First-principles data

| crystal | symmetry | case | method | atomic volume [Å³/atom] | measured |
|---|---|---|---|---|---|
| GeBi4Te7 | P-3m1 | -0.5% biaxial strain in the (0001) plane | GFN1-xTB (tight binding) | 29 | - |
| rhombohedral NaAuC2N2 | No. 148 | +0.5% biaxial strain parallel to (0001) | SevenNet-l3i5 (machine-learned potential) | 18 | - |
| cubic Mg3MnO4 | No. 221 | +2% biaxial strain parallel to (001) | PET-OMat-S (machine-learned potential) | 10 | - |
| tetragonal GeCS4 | No. 82 | - | r2SCAN | 20 | - |
| monoclinic MnFeCoNi | No. 10 | -1.5% biaxial strain parallel to (001) | MACE-MPA-0 (machine-learned potential) | 11 | - |
| monoclinic Pt3NiGe2Si2 | No. 6 | - | PBEsol | 15 | - |
| hcp Pd | No. 194 | - | PBE | 15 | Pd (Fm-3m): volume = 14.71 Å³/atom (diffraction) |
| β-MoTe2 | - | +3% biaxial strain parallel to (001) | LDA | 25 | unstrained MoTe2 (P63/mmc): volume = 24.96 Å³/atom (diffraction) |
| orthorhombic KCoMnO4 | No. 59 | - | PBE+U | 13 | - |
| orthorhombic TaWMo2Se8 | No. 25 | -2.4% biaxial strain parallel to (010) | GFN1-xTB (tight binding) | 18 | - |
| trigonal NbSiC2 | No. 156 | - | PET-OMAD-S (machine-learned potential) | 12 | - |
| rhombohedral ordered Mg0.5Zn0.5Te | No. 160 | - | MACE-MPA-0 (machine-learned potential) | 32 | - |
| tetragonal CaMgNH | No. 119 | - | r2SCAN | 13 | - |
| gray antimony (Sb) | - | [0001] axis strained uniaxially by -1.2% | PBEsol | 30 | unstrained Sb (R-3m): volume = 30.20 Å³/atom (diffraction) |
| tetragonal Sr2ZrTiO6 | No. 127 | - | PBE | 13 | - |
| orthorhombic LiNb2O5 | No. 65 | [010] axis strained uniaxially by +0.75% | r2SCAN | 12 | - |